DFT results

Within r2SCAN+D4, CrSb2 (Pnnm) is found to have a V/N of 23.0 Å3/atom. In the lab, it shows a volume of 22.59 Å³/atom (diffraction).